Calculations on ordered Ge0.1Sn0.9 in R3m, No. 160 with PBEsol yield a density of states within about 0.2 eV of the Fermi energy of 0.084 states/eV per atom. Calculations on CuSrTeF in P4/nmm, No. 129 with LDA yield a volume of 19.1 Å³ per atom. With GFN1-xTB (tight binding), we obtain for GeSi6C in P3m1 (+1.5% biaxial strain in the (0001) plane, other dimensions held) (remark: without LO-TO splitting) an ω_max(Γ) of 508 cm-1. Calculations on V3Al4 in Immm with PET-OMAD-S (machine-learned potential) yield a volume of 14.2 Å³ per atom. Calculations on FeK2GeTe4 in I-42m, No. 121 with HSE06 (remark: doubtful: the cell isn't fully relaxed) yield a maximum local spin moment of 3.575 Bohr magnetons. Calculations on Na2FrAsTe4 in I-42m, No. 121 with r2SCAN (remark: doubtful) yield a direction-averaged optical dielectric constant of 5.263 and a polarization-averaged long-wavelength refractive index of 2.294. With MS2, we obtain for MgYPdAg in F-43m a formation energy per atom of -0.51 eV per atom. With GFN1-xTB (tight binding), we obtain for Ga2In3P4Sb in R3m, No. 160 (+0.8% biaxial strain in the (0001) plane) an energy relative to the unstrained structure of 1.061 meV per atom and an avg. in-plane stress (+ = tension) of 0.836 GPa. Calculations on CuAgCl2 in P-4m2 with GFN1-xTB (tight binding) (remark: doubtful: it relaxed to a cell whose proportions differ from the given one's by over 8%) yield a volume of 23.8 Å³ per atom. With r2SCAN, we obtain for ordered In0.5Ga0.5Sb in P4/nmm, No. 129 a formation energy per atom of 0.03 eV per atom. Calculations on AlGa3Se8 in P1 with HSE06+D3(BJ) yield a formation energy per atom of -0.55 eV per atom. With HSE06, we obtain for β-Sn (+0.8% biaxial strain in the (100) plane) a volume of 27.5 Å³ per atom. Measurements on unstrained Sn (I41/amd) find a volume of 27.06 Å³/atom (298 K, diffraction). Calculations on InHg2AgSe2S2 in Fmm2, No. 42 with HSE06 yield a ΔH_mix relative to AgHg2InS4 (I-42m) and AgHg2InSe4 (I-42m) of 4.599 meV per atom. With mTASK, we obtain for ZrPbPtS6 (zirconium lead platinum sulfide) in P3m1, No. 156 a CBM effective mass of 0.67 m_0. With PBEsol, we obtain for In4P2AsSb in P3m1, No. 156 (remark: without LO-TO splitting) an ω_max(Γ) of 310 cm-1. With r2SCAN+SOC, we obtain for intermetallic BaCdPb in P6_3/mmc, No. 194 a formation energy per atom of -0.62 eV per atom.